Calculated properties

Formula  Symmetry  Case  Method  Result  experiment
ScInGa2O6  R3  -  DFT (PBEsol)  lattice constant a 5.192 Å; lattice constant c 14.04 Å; density 6.008 g/cm³; mean distance to the nearest neighbour 1.977 Å; mean distance from Ga to its 6 nearest neighbours 2.013 Å  -
alpha-HFeO₂  -  -  HSEsol  calculated widest gap near the Fermi level 3.222 eV; calculated gap between filled and empty levels 3.222 eV; largest spin moment on one atom 4.161 μB  ordered moment = 3.8 μB (powder, for Fe, quoted from Bocquet and Kennedy)
cubic FeCo₃(111) surface  Pm-3m  4.0 Å film  MEAM (force field)  surface energy 2.09 J/m2  -
tetragonal zinc chromite  I4₁/amd  neutral zinc vacancy (V_Zn), 28-atom cell  DFT (PBE)  mean outward shift of the defect site's first shell of neighbours 0.097 Å; largest shift of a host atom 0.098 Å  -
hexagonal Al₂Sn(11-20) surface  P6₂22  11.2 Å film  DFT (PBEsol)  mean distance to the nearest neighbour 2.839 Å; distance between the film's outermost nuclei 10.51 Å; shortest distance between two atoms 2.770 Å  -
triclinic silica  P1  neutral interstitial hydrogen (Hᵢ), 24-atom cell, Si-rich  DFT (PBEsol)  defect formation energy 2.30 eV  -
rhombohedral ZrHf₃CN₃(11-20) surface  R3m  8.1 Å film  DFT (r2SCAN)  density of states within about 0.2 eV of the Fermi level 0.440 states/eV per atom  -
rhombohedral ordered Mg₀.₂Cd₀.₄Zn₀.₄S  R3m  tellurium-on-sulfur substitution (Te_S) (site 2 of 5), 1 in 20  SevenNet-l3i5 (machine-learned potential)  substitution energy 1.47 eV  -